DFT results

compound	symmetry	system	functional	volume [Å³ per atom]	experimental value
O5 S2 Tb2 Ti2	I4/mmm, tetragonal	-	DFT-r2SCAN	15	volume = 14.89 Å³/atom (diffraction)
α-boron oxide	P3₁21, trigonal	-	DFT-r2SCAN	9	volume = 9.05 Å³/atom (diffraction)
PbSn4Te5	I4/mmm	-	r²SCAN+rVV10	32	-
Bi1 Dy1 Se3	Pnma, orthorhombic	-	r²SCAN+rVV10	26	-
Sb3 Te6 Y1	R3̄m, rhombohedral	no spin	r²SCAN+rVV10	33	-
Ru5 Si2 Zr3	P4/mbm, tetragonal	-	DFT-r2SCAN	16	-
H3 Ir1 Th1	P2₁/m, monoclinic	-	DFT-r2SCAN	11	-
Tb4Rh7Sb6	Im-3m	-	r²SCAN+rVV10	19	-
cubic perovskite BaNbO3	Pm-3m	-	DFT-PBEsol	14	volume = 13.18 Å³/atom (diffraction)
Ge1 Ir1 V6	Pm3̄, cubic	-	DFT-r2SCAN	13	-
LaC2IO6	C2/c	-	r²SCAN+rVV10	15	-
Mn1 Sn2 Te4	R3̄m, rhombohedral	-	r²SCAN+rVV10	30	-
SrSiO₃ (strontium metasilicate)	P1̄, triclinic	-	HSEsol	14	SrSiO3 (C2/c): volume = 14.87 Å³/atom (293 K, diffraction)
Sn2 Te3	Pnma, orthorhombic	-	r²SCAN+rVV10	33	-
Ag4 Cu8 Sb4 Si1 Te16	P1, triclinic	no spin	r²SCAN+rVV10	27	-
DySe₂ (dysprosium diselenide)	P4/nmm, tetragonal	-	r²SCAN+rVV10	22	-
PtSe	P42/mmc	-	DFT-r2SCAN	22	-
Ag2 Pd6 S1	Cmmm, orthorhombic	-	DFT-HSE06	16	-
ThCoSi3	I4mm	-	DFT-r2SCAN	16	-
Al8 Mg1 Pd6	R3̄, rhombohedral	-	DFT-r2SCAN	16	-
Co3 Mg4 O32 P8 Sr4 Zn1	P1, triclinic	-	r²SCAN+U	12	-
Ag1 Hg2 In1 Se4	I4̄, tetragonal	-	r²SCAN+rVV10	28	-
Be1 Cd1 P4 Sn2	I4̄, tetragonal	-	DFT-r2SCAN	23	-
Zr3O	P6322	no spin	DFT-r2SCAN	18	Zr3O (R-3c): volume = 17.83 Å³/atom (diffraction)